{"formula": "orthorhombic GaK₃P₂", "sg": "Ibam", "xc": "DFT-HSE06", "computed VBM–CBM gap [eV]": 1.6}
{"formula": "cubic InPtPa", "sg": "F-43m", "xc": "DFT-HSE06", "computed VBM–CBM gap [eV]": 0.6}
{"formula": "orthorhombic SbAsO₄", "sg": "Pnma", "xc": "DFT-HSE06", "computed VBM–CBM gap [eV]": 4.7}
{"formula": "rock-salt RbCl", "sg": "Fm-3m", "case": "start: r²SCAN", "xc": "GW (G0W0 from r²SCAN)", "computed VBM–CBM gap [eV]": 8.3, "expt.": "band gap 8.5 eV"}